orthorhombic GaAl2N3 (space group Pmmm), Sc dopant on an Al site (Sc_Al) (site 1 of 3), 1 in every 16 substituted
functional: r2SCAN
computed largest eigenvalue gap in the neighborhood of the Fermi level: 2.448 eV
computed E_LUMO − E_HOMO: 2.448 eV
measured: GaAl2N3 (alloy, P63mc): band gap 4.87 eV (film, optical transmittance and reflectance)

trigonal GaAlN2 (space group P3m1), (11-20) face, 9.4 Å thick
functional: LDA
VBM depth below vacuum: 6.12 eV

monoclinic GaAl4P4As (space group Cm)
functional: MACE-MPA-0 (machine-learned potential)
enthalpy of formation: -0.57 eV atom⁻¹

tetragonal Ba2CaPbNb4O12 (space group I4/mmm)
functional: PBEsol
atomic volume: 13.2 Å³/atom

trigonal InGaAs2 (space group P3m1), (11-20) face, 6.2 Å thick
functional: HSE06
computed electronic band gap: 1.50 eV
measured: Ga0.5In0.5As (alloy, F-43m): band gap 0.72 eV (polycrystal, 300 K, direct, n = 5e16 to 2.5e18 cm-3, photoconductivity)

monoclinic Al5Ga3Te3Se3S2 (space group Pm)
functional: PET-OMAD-S+D3(BJ) (machine-learned potential)
isotropic shear modulus μ (Hill approximation): 20.49 GPa
E_VRH: 51.56 GPa
frequency of the highest optical mode at Γ in the computed cell: 444.9 cm^-1
mixing enthalpy with respect to Pm Ga8Te3Se3S2 and Pm Al8Te3Se3S2: -19.76 meV per atom
VRH Poisson's ratio: 0.258

Fe3NiSb7As (space group Pm)
functional: PBE
computed electronic band gap: 0.00 eV

tetragonal HfO2 (space group P42/nmc), (100) face, 3.6 Å thick
functional: revPBE
conduction band minimum below the vacuum level: 2.09 eV
measured: HfO2 (phase not stated): electron affinity 2.7 eV

Ge2Si5C (space group I-4), (100) surface, 5.3 Å film
functional: SCAN
remark: doubtful: it includes the strain energy of another functional's geometry
surface energy γ: 1.30 J m-2

hexagonal WC (space group P-6m2), N dopant on a C site (N_C), 1 in every 18 substituted
functional: PBE
remark: doubtful: it includes the strain energy of another functional's geometry
energy of substitution: -1.02 eV

trigonal AgInSn (space group P3m1), (11-20) face, 6.8 Å thick
functional: PBEsol
DOS within ~0.2 eV of E_F: 0.451 states/eV per atom

monoclinic SiGe (space group C2/m), (001) face, 20.1 Å layer with hydrogen surface passivation
functional: PBEsol
surface energy referenced to the bulk and molecular H2: 0.396 J m-2